Q: What does HSE06@PBE give for trigonal ZnCdSSe (P3m1, #156) (+3% biaxial strain in the (11-20) plane, other dimensions held)?
A: The calculated lowest direct bandgap is 1.357 eV.
When Cd0.5Zn0.5S0.5Se0.5 (wurtzite, P63mc) is measured, the band gap is 2.43 eV (film, 300 K, optical transmission).

Task: estimate the optB88-vdW result for GeSiN2O (Cc) (+0.5% biaxial strain in the (001) plane).
Answer: calculated lowest direct bandgap 3.775 eV

Task: estimate the HSE06@PBE result for zinc-blende BP (F$\bar{4}$3m, #216) (-1.5% uniaxial strain along [111]).
Answer: calculated lowest direct bandgap 4.124 eV
As measured, BP (F-43m) has a smallest direct gap of 4.25 eV (film, photo- and electroreflectance).

Q: What does GW (G0W0 from PBE) give for cubic PbCsCl$_3$ (-1.6% biaxial strain in the (111) plane)?
A: The calculated lowest direct bandgap is 3.088 eV.

Q: What does AM05 give for monoclinic AlGa$_2$YN$_4$ (Pm, #6)?
A: The calculated lowest direct bandgap is 1.883 eV.

Q: What does HSE06@PBE give for monoclinic Cd$_2$Mg$_2$SeTe$_3$ (Cm, #8) (+0.8% uniaxial strain along [001])?
A: The calculated lowest direct bandgap is 1.942 eV.

Task: estimate the PBE0 result for CeBaNaSbO6 (F-43m, No. 216).
Answer: calculated lowest direct bandgap 4.774 eV

Q: What does GW (G0W0 from PBEsol) give for rhombohedral ordered In$_{0.5}$Ga$_{0.5}$Se (R3m, #160)?
A: The calculated lowest direct bandgap is 1.050 eV.

Q: What does DFT-HSE06 give for a sheet of SnS2?
A: The calculated lowest direct bandgap is 2.749 eV.

Q: What does vdW-DF-cx give for monoclinic HfSiO$_4$ (P2, #3)?
A: The calculated lowest direct bandgap is 4.911 eV.

Task: estimate the revPBE result for monoclinic ZrSiN$_2$O (Cc, #9).
Answer: calculated lowest direct bandgap 3.505 eV

Task: estimate the DFT-HSE06 result for rhombohedral InScO$_3$ (R$\bar{3}$c, #167).
Answer: calculated lowest direct bandgap 3.530 eV

Task: estimate the DFT-HSE06 result for orthorhombic perovskite TiBaO$_3$ (+2.4% biaxial strain in the (100) plane).
Answer: calculated lowest direct bandgap 4.778 eV
Experimentally, unstrained TiBaO3 (tetragonal, P4mm) has a smallest direct gap of 3.05 eV (single crystal, 298 K, from k^2 extrapolation, optical absorption edge).

Task: estimate the PBE0@PBE result for B4 MgS.
Answer: calculated lowest direct bandgap 5.204 eV

Q: What does PBE0@PBE give for rhombohedral Al$_2$LuLaO$_6$ (R32, #155) (+2% biaxial strain in the (0001) plane)?
A: The calculated lowest direct bandgap is 7.312 eV.

Task: estimate the DFT-HSE06 result for cubic ZrBaO$_3$ (at 6 GPa).
Answer: calculated lowest direct bandgap 4.984 eV
In experiments on ZrBaO3 (cubic perovskite, Pm-3m) at ambient pressure, the smallest direct gap is 4.89 eV (UV-visible transmittance).